Calculated properties

Calculations on wurtz-stannite Cu2CdSiS4 with r2SCAN+rVV10 yield a volume of 18.9 Å³ per atom. Experimentally, Cu2CdSiS4 (Pmn21) has a volume of 19.24 Å³/atom (diffraction).
Calculations on the potassium vanadium fluoride KVF4 (Cmcm, #63) with r2SCAN+U yield a volume of 15.3 Å³ per atom.
With r2SCAN+rVV10, we obtain for thallium(I) tungstate (C2, #5) a volume of 18.8 Å³ per atom.
Calculations on Ba2Ni2O5 (I41/amd) with r2SCAN yield a volume of 15.2 Å³ per atom.
Calculations on (CNCl)4(CCl4) (I-4, #82) with r2SCAN+rVV10 yield a volume of 22.6 Å³ per atom.
With PBE, we obtain for intermetallic Ti2TaNb (F-43m, #216) a volume of 17.7 Å³ per atom.
With r2SCAN, we obtain for intermetallic Mn6PdAu2 (I4/mmm, #139) a volume of 15.3 Å³ per atom.
With PBE, we obtain for hexagonal tantalum disilicide a volume of 14.7 Å³ per atom. As measured, TaSi2 (P6222) has a volume of 14.47 Å³/atom (diffraction).